1. VMnO4 (Imma, No. 74): r2SCAN atomic volume 10.3 Å³ per atom
2. VZn2N3 (Cmc21, No. 36): r2SCAN atomic volume 11.5 Å³ per atom
3. Ag3SbSe2S2 (C2): r²SCAN+rVV10 atomic volume 24.3 Å³ per atom
4. Ni2Nb3 (I4/mmm, No. 139): r2SCAN atomic volume 15.1 Å³ per atom
5. TiNi8Pb7I8O48 (P1, No. 1): HSE06 atomic volume 13.3 Å³ per atom
6. In2La5 (Ibam, No. 72): r2SCAN atomic volume 33.7 Å³ per atom
7. Mo8Eu4RbCs3O32 (C2, No. 5): r2SCAN atomic volume 16.3 Å³ per atom
8. CuIr3 (P4/mmm, No. 123): r2SCAN atomic volume 13.6 Å³ per atom
9. Al2Sc6O (P-3m1, No. 164): r2SCAN atomic volume 19.1 Å³ per atom
10. kotoite-type trinickel diborate: r2SCAN atomic volume 9.0 Å³ per atom [observed: volume 9.07 Å³/atom (diffraction)]
11. Mo2PrSi2C (P4/mmm, No. 123): r2SCAN atomic volume 16.2 Å³ per atom [observed: volume 16.01 Å³/atom (295 K, diffraction)]
12. CuSi15B8P8 (C2, No. 5): r2SCAN atomic volume 15.2 Å³ per atom